We ran r2SCAN-L on rhombohedral Al1 B4 N5 [R3m] (at a pressure of 5 GPa) and found that its cell volume per atom is 6.7 Å^3/atom. We ran r2SCAN on BaCaMg6La4 [I4/mmm] and found that its cell volume per atom is 33.1 Å^3/atom. We ran PBEsol on monoclinic ordered SnS0.4Te0.6 [Cm] ((001) biaxial strain, ε = -1%) and found that its cell volume per atom is 27.6 Å^3/atom. When Ti5Co [P4/mmm] is calculated with r2SCAN, the cell volume per atom is 15.9 Å^3/atom. We ran PBEsol on half-Heusler TiIrSb [F-43m] and found that its cell volume per atom is 19.0 Å^3/atom. When hexagonal rubidium copper selenide (RbCuSe) [P63/mmc] is calculated with PET-OMat-S (machine-learned potential), the cell volume per atom is 26.7 Å^3/atom. When orthorhombic ZrAgInAl intermetallic [Pmmm] is calculated with optB88-vdW, the cell volume per atom is 19.5 Å^3/atom. When orthorhombic Ti3Ir intermetallic [Cmcm] is calculated with r2SCAN+SOC, the cell volume per atom is 15.6 Å^3/atom. Experiment gives Ti3Ir (Pm-3n) a volume of 15.64 Å³/atom (diffraction). We ran vdW-DF-C09 on rhombohedral ordered Cd0.5Mg0.5S [R3m] and found that its cell volume per atom is 24.0 Å^3/atom. We ran r2SCAN+rVV10 on OsC4O4 [Ibam] and found that its cell volume per atom is 15.1 Å^3/atom. In the lab, OsC4O4 (P21/c) shows a volume of 15.84 Å³/atom (diffraction). When trigonal cesium lead indium chloride (CsPbInCl6) [P312] is calculated with MS1, the cell volume per atom is 38.0 Å^3/atom. When monoclinic TaAu4 intermetallic [C2/m] is calculated with r2SCAN, the cell volume per atom is 17.3 Å^3/atom. We ran PBEsol on tetragonal calcium cobalt silicide (CaCo2Si2) [I4/mmm] and found that its cell volume per atom is 14.5 Å^3/atom. When RuNi2Si3 [P4/mmm] is calculated with PBEsol, the cell volume per atom is 11.5 Å^3/atom. We ran HSEsol on cubic zinc yttrium nitride (ZnY3N) [Pm-3m] and found that its cell volume per atom is 21.2 Å^3/atom. When rhombohedral Ga1 In3 S2 Se2 [R3m] (at a pressure of 3 GPa) is calculated with r2SCAN+rVV10, the cell volume per atom is 24.6 Å^3/atom.